Computed values

1. hexagonal ZrO (P-62m): r²SCAN shear modulus 127 GPa, E-modulus 316 GPa
2. BaFeO3 (P4/mbm): r²SCAN shear modulus 79.4 GPa, E-modulus 196 GPa
3. YTiSi (P4/nmm): r²SCAN shear modulus 61 GPa, E-modulus 150 GPa
4. FeSi (Pm-3m): r²SCAN shear modulus 138 GPa, E-modulus 355 GPa [expt.: FeSi (P213): shear modulus = 116.5 GPa (ultrasonic interferometry with synchrotron X-rays), Young's modulus = 312 GPa (polycrystal, 273 K, flexural resonance)]
5. Mg3HgTe4 (P-43m): r2SCAN+rVV10 shear modulus 13 GPa, E-modulus 35 GPa
6. TiTa4 (R-3m): r²SCAN shear modulus 48 GPa, E-modulus 133 GPa
7. LiNbO3-type MgTiO3: r²SCAN shear modulus 90 GPa, E-modulus 230 GPa
8. Y2CoRu3 (R-3m): r²SCAN shear modulus 36 GPa, E-modulus 102 GPa